First-principles data

| crystal | space group | case | experiment | theory | remark | result |
|---|---|---|---|---|---|---|
| K2CAs2 | I4/mmm | - | - | r2SCAN meta-GGA | - | formation energy 0.0 eV/atom |
| RuAsS | P2_1 | in the unit cell of RuAsSe | - | DFT (PBEsol) | - | hole effective mass mh* harmonically averaged over directions 1.311 m₀ |
| willemite-II trisilicon tetranitride | - | biaxially strained by +1.5% in the (001) plane, cell otherwise fixed | - | DFT (PBEsol) | - | mean NN distance 1.764 Å; minimum first-shell distance around Si 1.763 Å; distance from Si to its farthest first-shell neighbor 1.766 Å |
| SnCo | Pm-3m | in the unit cell of CoAl | - | vdW-DF-cx | doubtful | largest local spin magnetic moment μ_spin 0.000 μB |
| CoCuK2H6 | P-3m1 | - | - | HSE06 hybrid DFT | - | bulk modulus B0 27 GPa |
| GeSi4C2 | R3m | - | - | HSE06 hybrid DFT | - | calculated band gap 0.0 eV |
| C4H10Se | P1 | biaxially strained by +1.5% in the (010) plane, cell otherwise fixed | - | DFT-LDA | - | hole effective mass mh* harmonically averaged over directions 4.029 m₀ |
| FeRu6Sb | P4/mmm | - | - | LDA (VWN) | - | average DOS within approximately ±0.2 eV of the Fermi level 1.107 states/eV per atom |
| SiO2 (silicon(IV) oxide) | P2_1/c | - | SiO2 (P3121): volume = 12.58 Å³/atom (diffraction) | non-SCC DFTB (tight binding) | - | V/N 15 Å3/atom |
| MgLaNi2Ga2 | P-3m1 | +1.6% biaxial strain in the (0001) plane | - | r2SCAN meta-GGA | - | εzz (z normal to the (0001) plane) -0.939 % |
| alpha-NbO2 | I41/a | - | band gap = 0.88 eV | MN12-SX | - | calculated band gap 1.7 eV |
| Pt2CoMgB | P4/mmm | - | - | PET-OMat-S (machine-learned potential) | - | V/N 14 Å3/atom |
| Ni4Fe3Cr2 | C2/m | - | - | r2SCAN meta-GGA | doubtful | calculated band gap 0.0 eV |
| Ga4Ta2Sc | I4/mmm | - | - | vdW-DF-cx | - | average DOS within approximately ±0.2 eV of the Fermi level 0.390 states/eV per atom |
| Ge5Si4C | Imm2 | - | - | GFN1-xTB (tight binding) | - | V/N 20 Å3/atom |
| Fe2YGe2 | I4/mmm | - | - | HSE06 hybrid DFT | - | V/N 17 Å3/atom |